Simulation summary

* LiIrO3 in Pmma, (001) surface: r²SCAN work function Φ 4.3 eV
* (100)-oriented NdCo2Ga3 surface in No. 63: RPBE ΔE<sub>ads</sub> of undissociated NH<sub>3</sub> at the RPBE level -0.62 eV
* Cu2CdSiSe3S in Pmn21: r²SCAN+rVV10 compression modulus 73 GPa
* smirnite (Bi<sub>2</sub>O<sub>2</sub>(TeO<sub>3</sub>)): r²SCAN+rVV10 compression modulus 54 GPa
* Mg2HgZnSe4 in I-42m, neutral Se vacancy: HSE ΔM<sub>tot</sub> per vacancy 0.00 Bohr magnetons
* Zr<sub>3</sub>Co in P-3m1, No. 164: r²SCAN average volume per atom 21 A^3/atom; vs lab value: Zr3Co (Cmcm): volume = 19.83 Å³/atom (diffraction)
* SrRh<sub>2</sub>Ge<sub>2</sub> in I4/mmm, No. 139, (100) facet, slab: large: RPBE RPBE adsorption energy of CO -1.682 eV
* Nd<sub>2</sub>W<sub>3</sub>O<sub>12</sub> in C2/c, No. 15: r²SCAN D<sub>calc</sub> 6.91 g/cc, energy relative to competing phases -9 meV per atom; vs lab value: density = 7030 kg/m³
* AuScO<sub>2</sub> in R-3m, No. 166: r²SCAN net magnetization 0.0 Bohr magnetons per atom
* CdSnSb<sub>2</sub> in I-42d, No. 122: HSE calculated band gap E<sub>g</sub> 0.2 eV
* Sc<sub>4</sub>TiN<sub>5</sub> in Immm, No. 71: r²SCAN elongation of the Wulff shape 1, flatness of the equilibrium crystal habit 1, Wulff-shape surface energy Σγ_hkl A<sub>hkl</sub>/ΣA_hkl 1.356 J m-2, ΔE<sub>f</sub> (5 nm particle) -1.991 eV/atom, Wulff shape sphericity Ψ 0.81
* V<sub>36</sub>Rh<sub>17</sub>C<sub>18</sub>Sb in P-6m2, No. 187: r²SCAN E<sub>f</sub> -0.5 eV/atom